## 3C-GaP, +2.4% (001) biaxial strain
GW (G0W0 from PBE) results
computed electronic band gap: 1.79 eV
lab value: GaP (F-43m): band gap = 2.24 eV (p-type)

## high quartz (SiO2)
optB86b-vdW results
volume per atom: 13.9 Å³/atom
lab value: volume = 13.23 Å³/atom (diffraction)